{"compound": "tetragonal Mn2Co5SiB2", "space_group": "P4/mbm, No. 127", "method": "DFT (r2SCAN)", "formation energy per atom [eV atom⁻¹]": -0.35}
{"compound": "tetragonal Sc3Ni2 intermetallic", "space_group": "I4/mmm, No. 139", "method": "DFT (r2SCAN)", "magnetization M [μB/atom]": 0.00}
{"compound": "monoclinic yttrium oxytungstate", "method": "hybrid DFT (HSE06)", "average volume per atom [A^3/atom]": 12.4, "experiment": "Y2WO6 (P212121): volume = 13.01 Å³/atom (diffraction)"}
{"compound": "monoclinic RbGaI3 (rubidium gallium iodide)", "space_group": "P21/c, No. 14", "system": "(011) face", "method": "DFT (r2SCAN)", "surface formation energy [J/m2]": 0.06}
{"compound": "MgZn3S4", "space_group": "P-43m", "method": "AMSET without the carriers' screening of phonons (r²SCAN's bands fitted to HSE06's, with spin-orbit coupling)", "μ_n at 600 K from AMSET [cm² V⁻¹ s⁻¹]": 66, "peak n-type thermoelectric power factor S²σ at 600 K from AMSET [μW/(cm K²)]": 3.3, "AMSET thermopower at n = 10¹⁹ cm⁻³ and T = 600 K [uV/K]": -196, "maximum figure of merit zT under electron doping at 600 K using an assumed lattice thermal conductivity": 0.17, "second-best-axis μ_n at 600 K computed with AMSET [cm² V⁻¹ s⁻¹]": 66, "electron POP scattering rate at 600 K (undoped crystal) [per ps]": 107.6}
{"compound": "tetragonal Ag2MgSiTe4", "space_group": "I-4, No. 82", "system": "temperature: 300", "method": "Boltzmann equation in r²SCAN", "lattice thermal conductivity (κ_xx + κ_yy + κ_zz)/3 at 300 K (r2SCAN, BTE) [W/m-K]": 0.99, "lowest principal lattice thermal conductivity at 300 K from the phonon Boltzmann equation with r2SCAN force constants [W/m-K]": 0.99, "max-to-min anisotropy ratio of the phonon thermal conductivity at 300 K from r²SCAN BTE calculations": 1.01, "mean relative phonon linewidth at 300 K (BTE, r2SCAN) [%]": 4.07, "off-diagonal fraction κ_OD/κ_L at 300 K (BTE, r2SCAN) [%]": 8.80}
{"compound": "orthorhombic Rb2Ag2SnTe4 (rubidium silver tin telluride)", "space_group": "Ibam, No. 72", "method": "r²SCAN+rVV10", "shear modulus G [GPa]": 8, "Young's modulus [GPa]": 20}
{"compound": "cubic ZrZn intermetallic", "space_group": "Pm-3m, No. 221", "method": "DFT (r2SCAN)", "shear modulus G [GPa]": 53, "Young's modulus [GPa]": 138}
{"compound": "KNaGdTaO5", "space_group": "P4/nmm", "method": "hybrid DFT (HSE06)", "calculated band-gap energy [eV]": 4.86}
{"compound": "alpha-gadolinium molybdate", "method": "r²SCAN+U+rVV10", "remark": "the magnetic order is undecided", "magnetization M [μB/atom]": 0.82}
{"compound": "orthorhombic CaBiTaO5 (calcium bismuth tantalum oxide)", "space_group": "Pbca, No. 61", "system": "(021) face", "method": "DFT (r2SCAN)", "surface formation energy [J/m2]": 0.73}
{"compound": "hexagonal CaMg2Cu9 intermetallic", "space_group": "P63/mmc, No. 194", "method": "DFT (r2SCAN)", "bandwidth of hyperbolic dispersion [eV]": 0.00, "metric chroma (C*)": 7, "CIELAB lightness": 87, "colour coordinate a*": 3, "colour coordinate b*": 7, "minimum principal-axis plasma energy ħω_p,min [eV]": 4.51}